antifluorite Ir2P
functional: PBEsol
remark: without LO-TO splitting
ω_max(Γ): 331 cm-1

rock salt SY, pressure: 1.5 GPa
functional: PBEsol
remark: without LO-TO splitting
ω_max(Γ): 308 cm-1

hexagonal GaInO3
functional: PET-OMat-S (machine-learned potential)
remark: without LO-TO splitting
ω_max(Γ): 627 cm-1

α-F2HK, pressure: 8 GPa
functional: PBEsol
remark: doubtful; without LO-TO splitting
ω_max(Γ): 1947 cm-1
measured: F2HK (I4/mcm) at ambient pressure: highest zone-centre phonon 1450 cm⁻¹ (infrared absorption between 90 and 293 K)

AgMo3 (No. 221)
functional: PBEsol
remark: without LO-TO splitting
ω_max(Γ): 237 cm-1

MoTaCN (P4/mmm)
functional: PBEsol
remark: without LO-TO splitting
ω_max(Γ): 504 cm-1

CaCuO2 (No. 123)
functional: r2SCAN
remark: without LO-TO splitting
ω_max(Γ): 601 cm-1
measured: CaCuO2 (infinite-layer, P4/mmm): highest zone-centre phonon 573 cm⁻¹ (film, 300 K, infrared reflectivity)

rock-salt LaS (Fm-3m), -2.4% biaxial strain in the (001) plane
functional: PET-OMat-S (machine-learned potential)
remark: without LO-TO splitting
ω_max(Γ): 285 cm-1

diamond (C), +1.6% axial strain along [001] at fixed cross-section
functional: MEAM (force field)
remark: without LO-TO splitting
ω_max(Γ): 726 cm-1
measured: unstrained C (diamond, Fd-3m): highest zone-centre phonon 1332.3 cm⁻¹ (triply degenerate, only first-order mode, Raman)

Al2GaNP2 (No. 156)
functional: PBEsol
remark: without LO-TO splitting
ω_max(Γ): 574 cm-1

CsCl-type LiAg (Pm-3m)
functional: PBEsol
remark: without LO-TO splitting
ω_max(Γ): 338 cm-1

In2Zn (No. 225)
functional: r2SCAN
remark: without LO-TO splitting
ω_max(Γ): 137 cm-1

Heusler LiPd2Ge (Fm-3m), -1% uniaxial strain along [001]
functional: PBEsol
remark: without LO-TO splitting
ω_max(Γ): 405 cm-1

rutile SnO2 (P42/mnm), -1.5% biaxial strain in the (001) plane
functional: PBEsol
remark: without LO-TO splitting
ω_max(Γ): 758 cm-1
measured: unstrained SnO2 (rutile, P42/mnm): highest zone-centre phonon 779.5 cm⁻¹ (powder, 80 K, Raman spectroscopy)

OZn (No. 216), biaxially strained by -0.75% in the (001) plane
functional: PBEsol
remark: without LO-TO splitting
ω_max(Γ): 394 cm-1
measured: OZn (P63mc): highest zone-centre phonon 552 cm⁻¹ (the silent B1 mode, at 10 K, by inelastic neutron scattering, on a single crystal)

B3 AlP
functional: PET-OMAD-S (machine-learned potential)
remark: without LO-TO splitting
ω_max(Γ): 431 cm-1
measured: zone-centre TO phonon 54.3 meV

ferroelectric NNaO2, biaxially strained by +0.5% in the (010) plane
functional: PBEsol
remark: without LO-TO splitting
ω_max(Γ): 1342 cm-1
measured: unstrained NNaO2 (ferroelectric, Imm2): highest zone-centre phonon 1320 cm⁻¹ (298 K, A1 internal mode nu1, only TO modes listed)

half-Heusler MgPtSb
functional: PET-OMAD-S (machine-learned potential)
remark: without LO-TO splitting
ω_max(Γ): 239 cm-1

zinc-blende GaAs (F-43m)
functional: PET-OMAD-S (machine-learned potential)
remark: without LO-TO splitting
ω_max(Γ): 256 cm-1
measured: highest zone-centre phonon 269 cm⁻¹ (far-infrared ellipsometry)

layered alpha-AlLiO2, -3% [0001] uniaxial strain
functional: rigid-ion Morse (force field)
remark: without LO-TO splitting
ω_max(Γ): 868 cm-1

L12 InPt3
functional: PET-OMAD-S (machine-learned potential)
remark: without LO-TO splitting
ω_max(Γ): 184 cm-1

γ-AlTi, pressure: 2 GPa
functional: LDA
remark: without LO-TO splitting
ω_max(Γ): 326 cm-1

CsCl-type MgPd
functional: PBEsol
remark: without LO-TO splitting
ω_max(Γ): 250 cm-1

Ag2PtCl6 (Fm-3m)
functional: PET-OMat-S (machine-learned potential)
remark: without LO-TO splitting
ω_max(Γ): 353 cm-1